Simulation summary

| Compound | Symmetry | Case | Theory | Remark | Result | measured |
|---|---|---|---|---|---|---|
| scheelite-type YVO4 | I41/a | - | PET-MAD-S 1.6 (machine-learned potential) | - | mean atomic volume 11.8 A^3/atom | YVO4 (I41/amd): volume 13.28 Å³/atom (diffraction) |
| Al2 Ru1 W1 | I4/mmm | keeping the WRuNi2 lattice | SOGGA | - | electronic density of states near the Fermi level (within about 0.2 eV) 0.574 states/eV per atom; average electron speed at the Fermi level 6.335 10⁵ m/s | - |
| MnP-type NiSi | - | uniaxial strain ∥ [010]: +0.75% | HISS | - | mean atomic volume 11.6 A^3/atom | unstrained NiSi (Pnma): volume 12.10 Å³/atom (diffraction) |
| Cd1 Hg1 S5 Zn3 | Imm2 | - | DFT (PBEsol) | doubtful | low-frequency dielectric constant 11.6 | - |